{"compound": "NaMnAsO4", "space_group": "#62", "method": "r²SCAN", "remark": "not the ground state; doubtful: it includes the strain energy of another functional's geometry", "ΔEf [eV/atom]": -1.81}
{"compound": "cubic SrTiO3", "system": "biaxially strained by +1.6% in the (001) plane", "experimental value": "unstrained SrTiO3 (perovskite, Pm-3m): smallest direct gap = 3.75 eV (ellipsometry)", "method": "GW (G₀W₀@PBE)", "calculated min. direct gap [eV]": 3.633}